* CaFCl (P63/mmc), (11-20) surface, 7.9 Å film: HSE06@PBE calculated bandgap 6.90 eV
* TiCoNiSi6 (I4mm): PET-OMat-S (machine-learned potential) elastic modulus C44 92.34 GPa, polycrystalline Poisson's ratio ν (Hill average) 0.284, longitudinal sound velocity vl (polycrystalline) 7.313 km s⁻¹, transverse sound velocity vt of the polycrystalline aggregate 4.019 km s⁻¹, Debye temperature from elastic wave velocities 550.2 K
* rock-salt BaS (Fm-3m), (110) surface, 6.8 Å film: DFT (PBEsol) nearest-neighbor distance averaged over all atoms 3.102 Å, slab thickness between the outermost nuclei 4.314 Å, minimum nearest-neighbour distance 3.091 Å
* Ba2 Cl1 P1 (11-20) (R-3m, No. 166), t_film = 11.4 Å: DFT (r2SCAN) calculated bandgap 1.01 eV
* N3 Ti1 Zr2 (Immm, No. 71): DFT (PBEsol) formation energy from the elements -1.92 eV per atom
* NbMoSe4 (P-6m2), Sb substituting for Se (next to 3 Mo), 25% Sb: rev-vdW-DF2 (remark: doubtful) unit-cell parameter c 12.77 Å
* Fe2CoPt2Ni3 (C2/m): DFT (r2SCAN) density of states N(E) averaged over approximately EF ± 0.4 eV 0.544 states/eV per atom, spin polarization near the Fermi level -49.94 %, largest atomic spin magnetic moment 3.302 μ_B
* Ca2 Ge1 Hf1 O6 (Fm-3m, No. 225): DFT (PBEsol) atomic volume 11.8 Å³/atom
* Ba1 Pt1 Sb1 (11-20) (P-6m2, No. 187), t_film = 4.5 Å: SevenNet-l3i5 (machine-learned potential) specific surface energy 0.40 J m⁻²
* 2H-MoTe2 (P63/mmc), sheet, 1 layer: DFT (LDA) electron affinity χ 3.91 eV [experimental value: MoTe2 (P63/mmc): electron affinity 4.14 eV (film, 5.6 nm, UPS valence edge combined with the Tauc gap)]
* S1 Se1 W1 (R3m, No. 160), isolated sheet, 4L: revPBE (remark: doubtful) WF 3.14 eV
* NbMo3CN3 (P3m1), O substituting for N (site 2 of 3), 1 in 12: DFT (PBEsol) density of states N(E) averaged over approximately EF ± 0.4 eV 0.383 states/eV per atom